| compound | symmetry | system | measured | functional | result |
|---|---|---|---|---|---|
| SrVF6 | R-3m | +1% biaxial strain in the (11-20) plane | - | GGA-PBEsol | magnetization M 0.12 μ_B/atom |
| GaN | P42/mnm | - | GaN (wurtzite, P63mc): band gap = 3.4 eV (at Γ) | vdW-DF3-opt1 | computed lowest direct bandgap 1.792 eV |
| ScRuRh₂B (scandium ruthenium rhodium boride) | P4/mmm, No. 123 | - | - | r²SCAN | density of states N(E) averaged over approximately EF ± 0.2 eV 0.478 states/eV per atom; direction-averaged Drude plasma frequency 4.148 eV; Drude plasma frequency for light polarized in the basal plane 3.755 eV; c-axis Drude plasma frequency 4.838 eV; orientation-averaged ρλ product 13.47 10⁻¹⁶ Ω m²; basal-plane ρλ 16.02 10⁻¹⁶ Ω m² |
| C54 TiGe₂ | - | - | volume = 15.97 Å³/atom (diffraction) | r2SCAN+D3(BJ)-ATM | V/N 15.6 Å3/atom |
| Zr-Hf-Zn compound ZrHfZn₄ | F4̄3m, No. 216 | - | - | WC | density of states N(E) averaged over approximately EF ± 0.2 eV 1.211 states/eV per atom |
| Cu4MnSe4 | I-42m | at 16 GPa | - | r²SCAN | lowest optical phonon frequency at Γ (imaginary shown as negative) 47.33 cm⁻¹ |
| Pd-Au-In compound PdAu₂In | P4/mmm, No. 123 | - | - | GGA-PBEsol | elastic modulus C13 144.4 GPa; elastic modulus C33 182.5 GPa; elastic modulus C44 43.15 GPa; isotropic Poisson ratio (VRH) 0.407; vL (polycrystal) 3.624 km/s; isotropic aggregate VS 1.435 km/s |
| elpasolite-type Cs₂NaAlF₆ | - | +1% biaxial strain parallel to (001) | - | r²SCAN | lowest optical phonon frequency at Γ (imaginary shown as negative) 85.27 cm⁻¹ |